Simulation summary

crystal; space group; case; measured; method; result
NaFe(PO4)F; Pbcn; -; -; r2SCAN+U; "mean Bader charge (Na) 0.91 e; mean Bader charge (Fe) 2.05 e; mean Bader charge (P) 3.88 e; mean Bader charge (O) -1.52 e; mean Bader charge (F) -0.76 e"
NaVH3BP2O10; C2/c; -; -; r2SCAN+U; "largest spin moment within a sphere 1.56 μB; mean spin splitting in the top 1 eV of filled states 0.008 eV; mean spin splitting in the bottom 1 eV of empty states 0.002 eV; best other order less best altermagnet 0.0 meV per magnetic atom"
Rb2MgHgI6; P1; -; -; r2SCAN+rVV10; "electrons per atom (filled shells, Rb 4p) 6.0; band centre from the valence band top (filled shells, Rb 4p) -10.27 eV; electrons per atom (filled shells, Hg 5d) 10; band centre from the valence band top (filled shells, Hg 5d) -6.27 eV; electrons per atom (filled shells, I 5p) 5.6; band centre from the valence band top (filled shells, I 5p) -1.43 eV"
Sc2Pd3Si5; Ibam; -; -; r2SCAN; mean interband ε2 from 800 to 2500 nm 33
Nb2Ni2Pd; P4/mbm; -; -; r2SCAN; "elastic constant (C11) 330 GPa; elastic constant (C12) 135 GPa; elastic constant (C13) 185 GPa; elastic constant (C33) 273 GPa; elastic constant (C44) 79.2 GPa; elastic constant (C66) 110 GPa"
Ba2OS; Pmn2_1; -; -; r2SCAN+rVV10; "shear modulus 24.0 GPa; Young's modulus 62.6 GPa; Poisson ratio 0.30; density 4.97 g/cm³; hydrostatic bulk modulus 52.5 GPa; universal anisotropy index 0.25"
Ba2PdGa3; Pmm2; -; -; r2SCAN; "plasma frequency 2.94 eV; rms Fermi velocity 5.64 ×10⁵ m/s; resistivity times mean free path 36.3 ×10⁻¹⁶ Ω m²; lowest plasma frequency 0.71 eV; highest plasma frequency 3.78 eV; resistivity times mean free path along best axis 20.6 ×10⁻¹⁶ Ω m²"
Cs2HgGaI3; Immm; -; -; r2SCAN+rVV10; "mean Bader charge (Cs) 0.82 e; mean Bader charge (Hg) -0.11 e; mean Bader charge (Ga) 0.59 e; mean Bader charge (I) -0.71 e"
Ir3ZnAl2; P4/mmm; -; -; r2SCAN; calculated band gap 0.0 eV
YRhSb2; P4/nmm; -; -; r2SCAN; "electrons per atom (filled shells, Y 4d) 2.2; band centre from the Fermi level (filled shells, Y 4d) -2.91 eV; electrons per atom (filled shells, Rh 4d) 8.5; band centre from the Fermi level (filled shells, Rh 4d) -2.92 eV; electrons per atom (filled shells, Sb 5s) 1.6; band centre from the Fermi level (filled shells, Sb 5s) -9.87 eV"
SrCa7Mn6Fe2O24; Amm2; -; -; HSE06; calculated gap of one spin 1.94 eV
Ag6NiCl12; R-3; -; -; r2SCAN+U+rVV10; site moments (Ni) 1.65 μB
C14H12Co3N2O12; P-1; -; -; HSE06; calculated band gap 3.5 eV
Ca2Ag3Ga4Sn; P-4m2; 119Sn Mössbauer resonance; -; r2SCAN; "isomer shift against CaSnO3 or SnO2 (Sn) 1.88 mm/s; quadrupole splitting (Sn) 0.44 mm/s; field gradient Vzz (Sn) -5.30 ×10²¹ V/m²; field gradient's asymmetry (Sn) 0.00"
Y3RhPd2Sn3; P-62m; -; -; r2SCAN; "mean Bader basin volume (Y) 15.5 Å³; mean Bader basin volume (Rh) 21.3 Å³; mean Bader basin volume (Pd) 25.6 Å³; mean Bader basin volume (Sn) 24.5 Å³"
Li2Mn5O10; P-1; -; -; r2SCAN+U; "energy above hull 50 meV/atom; density 4.26 g/cm³"
Sr2NiNbO6; I4/m; -; -; r2SCAN+U; "magnetisation 0.097 T; spin polarisation at Fermi level 100 %"
NbWMo2; Fm-3m; -; -; r2SCAN; "nearest neighbours (Nb–Mo) 2.76 Å; nearest neighbours (W–Mo) 2.76 Å"
parafransoletite (Ca3Be2(HPO4)2(PO4)2·4H2O); -; -; -; r2SCAN; "electron mass (at 3° from the normal to the bc plane) 0.50 m_e; electron mass (at 2° from c) 0.53 m_e; electron mass (at 5° from the normal to the ac plane) 0.54 m_e"
Cs3CrCl7; P2_1/c; -; -; r2SCAN+U+rVV10; "states at the Fermi level per eV per atom of its element (Cr 3d) 1.36; states at the Fermi level per eV per atom of its element (Cl 3p) 0.61"
NiCo3F8; P1; -; -; r2SCAN+U; "energy above hull 109 meV/atom; density 3.94 g/cm³"
Tl2Ba2O5; Pnma; -; -; r2SCAN; "mean Bader basin volume (Tl) 18.7 Å³; mean Bader basin volume (Ba) 24.7 Å³; mean Bader basin volume (O) 15.7 Å³"
Ru2MnSn; Fm-3m; -; ordered moment 3.4 μB (for Mn, 15 K, neutron powder diffraction); r2SCAN; largest spin moment within a sphere 3.63 μB
LiCaBiCl6; P-31c; -; -; r2SCAN + spin-orbit coupling; "valence spin splitting 0.00 meV; valence spin splitting coefficient α 0.00 eV Å; conduction spin splitting 0.00 meV; conduction spin splitting coefficient α 0.00 eV Å"
Am2Ti2O5S2; I4/mmm; -; -; r2SCAN; "site moments (Am) 5.56 μB; site moments (S) -0.09 μB"
Li2Tl3Br5; Immm; -; -; r2SCAN+rVV10 shifted to the HSE06 gap; "onset of direct absorption at 1 per μm 3.33 eV; calculated onset above band gap 0.00 eV; onset of direct absorption at 10 per μm 4.15 eV; direct absorption at 589 nm 0.00 per μm; efficiency of an ideal solar cell 0.5 μm thick by direct absorption 2.0 %"
Zr3Ru2Au; P4/mmm; 99Ru Mössbauer spectrum; -; r2SCAN; "isomer shift against Ru metal (Ru) 0.00 mm/s; quadrupole coupling (Ru) 0.00 mm/s; field gradient Vzz (Ru) 0.036 ×10²¹ V/m²; field gradient's asymmetry (Ru) 0.00"
Ta2O5; Pmma; -; Ta2O5 (phase not stated): refractive index 2.24 (single crystal, at 514.5 nm), refractive index 2.28 (at 400 nm); r2SCAN shifted to the HSE06 gap; "refractive index at 589 nm (along a) 2.11; refractive index at 589 nm (along b) 2.48; refractive index at 589 nm (along c) 2.22"
Ba6Sn7S20; C2/c; -; -; r2SCAN+rVV10; "electron mass (along c) 0.52 m_e; electron mass (along b) 1.3 m_e; electron mass (normal to the bc plane) 7.4 m_e"
Fe2NbSn; Fm-3m; -; -; r2SCAN; "log moment slope with log volume 1.92; hydrostatic bulk modulus 150 GPa"
Ca2ZnAsN; P21/m; -; -; r2SCAN; "electron density of states mass 2.6 m_e; effective density of conduction states at 300 K 1e+20 per cm³; distance to the next conduction band 0.00 eV; hole mass 0.28 m_e; hole density of states mass 0.53 m_e; effective density of valence states at 300 K 9.7e+18 per cm³"
V2Rh9Zn; P4/mmm; -; -; r2SCAN; "mean Bader basin volume (V) 9.0 Å³; mean Bader basin volume (Rh) 14.9 Å³; mean Bader basin volume (Zn) 10.6 Å³"